First-principles data

| compound | symmetry | experiment | method | cell volume per atom [Å^3/atom] |
|---|---|---|---|---|
| MgBe2S3 | Cc | - | DFT-HSE06 | 17 |
| LaAl3Sn2O8 | Pn-3m, #224 | - | DFT-r2SCAN | 16 |
| LiSr3CeMgCd4As7 | R3m, #160 | - | DFT-r2SCAN | 25 |
| NaPb2LaSnSe5 | Cm, #8 | - | DFT-r2SCAN | 29 |
| ilmenite-type LiNbO3 | R-3 | volume = 11.26 Å³/atom (diffraction) | DFT-r2SCAN | 11 |
| LiVO2 | C2/m, #12 | - | r²SCAN+U | 9 |
| GeTeO5 | C2/c | - | HSEsol | 13 |
| Ag2BiZn2AlTe2O12 | I4_1/acd, #142 | - | DFT-r2SCAN | 13 |
| Na9Be3B10O21(BO3) | R3, #146 | - | DFT-r2SCAN | 12 |
| Ti6ON | P-31c, #163 | - | DFT-r2SCAN | 14 |
| CuCoTe2 | P-3m1, #164 | - | DFT-r2SCAN | 19 |
| CaSiN2 | P2_12_12_1, #19 | CaSiN2 (Pbca): volume = 12.11 Å³/atom (150 K, diffraction) | DFT-r2SCAN | 12 |
| Zr2BAs | P63/mmc | - | DFT-r2SCAN | 18 |
| ordered Hf0.5Zr0.5O2 | P2/c, #13 | - | DFT-r2SCAN | 12 |
| LiMgTiWO6 | R3, #146 | - | r²SCAN+rVV10 | 10 |
| Ag5Mn4Ga5CrTe15 | Cm | - | DFT-r2SCAN | 31 |